[PET-OMAD-S (machine-learned potential)] WN [P63/mmc]: volume = 10.0 Å³ per atom [experiment: WN (P-6m2): volume = 10.23 Å³/atom (diffraction)]
[rev-vdW-DF2] Sn2Ge2SSe3 [Pm]: volume = 24.8 Å³ per atom
[PBE+D3(BJ)] HfZrSn2S8 [Pm], -1% biaxial strain in the (001) plane: volume = 22.1 Å³ per atom
[DFT (r2SCAN)] VWGe2Si2 [Amm2]: volume = 13.9 Å³ per atom